{"formula": "tetragonal ordered Sc₀.₅Al₀.₅N", "sg": "No. 115", "case": "pressurized to 2 GPa", "xc": "MS0", "volume per atom [Å^3/atom]": 12.3}
{"formula": "trigonal Pb₅SnS₄Se₂", "sg": "No. 164", "case": "+2.4% (112̄0) biaxial strain", "xc": "LC-ωPBE", "volume per atom [Å^3/atom]": 27.5}
{"formula": "tetragonal Ba₂ScLiO₄", "sg": "No. 123", "xc": "DFT-LDA", "volume per atom [Å^3/atom]": 16.1}
{"formula": "CaGeTe2", "sg": "Pm", "xc": "GW (G0W0 from HSE06)", "calculated lowest direct band-gap energy E_dir [eV]": 1.416}
{"formula": "rhombohedral BaLaNO", "sg": "No. 160", "case": "+1.5% (101̄0) biaxial strain", "xc": "DFT (PBEsol)", "calculated lowest direct band-gap energy E_dir [eV]": 1.056}
{"formula": "rhombohedral CdZn₃GeO₆", "sg": "No. 160", "xc": "SevenNet-0+D3(BJ) (machine-learned potential)", "remark": "doubtful: the cell is unstable against strain in DFT", "elastic stiffness coefficient c11 [GPa]": 128.6, "elastic stiffness coefficient c12 [GPa]": 162.8, "elastic stiffness coefficient c13 [GPa]": 111.6, "elastic stiffness coefficient c33 [GPa]": 256.7, "elastic stiffness coefficient c44 [GPa]": 24.99}
{"formula": "monoclinic Se₂O", "sg": "No. 5", "xc": "DD-RSH-CAM", "calculated lowest direct band-gap energy E_dir [eV]": 3.122}
{"formula": "rhombohedral W₂NiAl₃", "sg": "No. 166", "xc": "hybrid DFT (HSE06)", "density of states within about 0.2 eV of the Fermi energy [states/eV per atom]": 0.296}
{"formula": "cubic NbCd₃", "sg": "No. 221", "xc": "hybrid DFT (HSE06)", "volume per atom [Å^3/atom]": 19.6, "expt.": "volume 18.72 Å³/atom (diffraction)"}
{"formula": "LaPdHgGa2", "sg": "I-4m2", "xc": "hybrid DFT (HSE06)", "volume per atom [Å^3/atom]": 21.1}
{"formula": "tetragonal SrAu₂ZnGa", "sg": "No. 119", "xc": "HSE12s", "density of states within about 0.2 eV of the Fermi energy [states/eV per atom]": 0.417}
{"formula": "LiAgB2S4", "sg": "I-4", "xc": "hybrid DFT (HSE06)", "a [angstrom]": 5.415, "lattice parameter c [angstrom]": 8.428, "mass per unit volume [g/cm³]": 3.557, "mean distance to the closest neighbouring atom [angstrom]": 2.077}
{"formula": "hexagonal V₂Ru₃Ir₃", "sg": "No. 187", "xc": "hybrid DFT (HSE06)", "remark": "doubtful: it includes the strain energy of another functional's geometry", "formation energy per atom [eV atom⁻¹]": -0.39}
{"formula": "TiAg3", "sg": "P63/mmc", "case": "+2% biaxial strain in the (0001) plane", "xc": "hybrid DFT (HSE06)", "remark": "doubtful", "E_strain [meV atom⁻¹]": 7.520, "avg. in-plane stress (+ = tension) [GPa]": 3.283}
{"formula": "Sr2MgZn", "sg": "P4/mmm", "xc": "hybrid DFT (HSE06)", "elastic stiffness coefficient c13 [GPa]": 16.94, "elastic stiffness coefficient c33 [GPa]": 26.05, "elastic stiffness coefficient c44 [GPa]": 20.06, "Voigt-Reuss-Hill Poisson ratio ν_VRH": 0.234, "isotropic aggregate VP [km s⁻¹]": 3.482, "isotropic aggregate VS [km s⁻¹]": 2.051}
{"formula": "triclinic Ga₂Al₂Te₃SSe₂", "sg": "No. 1", "xc": "DFT-LDA", "remark": "doubtful: it includes the strain energy of another functional's geometry", "ΔE_mix vs. Cm GaAlS₂Se and Cm GaAlTe₂Se [meV atom⁻¹]": 14.00}
{"formula": "TaNi2", "sg": "Fd-3m", "xc": "DFT (r2SCAN)", "remark": "without LO-TO splitting", "highest-frequency Γ mode without LO–TO splitting [1/cm]": 402}
{"formula": "monoclinic Ba₂CN₂BrI", "sg": "No. 8", "xc": "DFT (PBEsol)", "bulk modulus B [GPa]": 24}
{"formula": "ZnAsS3", "sg": "C2/m", "xc": "sX-LDA", "calculated bandgap [eV]": 2.34}
{"formula": "hexagonal GdTmIn", "sg": "No. 194", "xc": "hybrid DFT (HSE06)", "calculated bandgap [eV]": 0.00}
{"formula": "rhombohedral Ca₂PCl", "sg": "No. 166", "xc": "PET-OMat-S (machine-learned potential)", "volume per atom [Å^3/atom]": 25.8}
{"formula": "cubic CaNbOsGa", "sg": "No. 216", "xc": "DFT (r2SCAN)", "calculated bandgap [eV]": 0.93}
{"formula": "orthorhombic Au₆Sn₂BiSb₃", "sg": "No. 38", "xc": "MACE-MPA-0 (machine-learned potential)", "bulk modulus B [GPa]": 66}
{"formula": "tetragonal ordered Sn₀.₁₂₅Ge₀.₁₂₅Si₀.₇₅", "sg": "No. 111", "case": "under biaxial strain of +2.4% in the (001) plane, other dimensions fixed", "xc": "PET-OMAD-S (machine-learned potential)", "E_strain [meV atom⁻¹]": 13.00, "avg. in-plane stress (+ = tension) [GPa]": 3.772}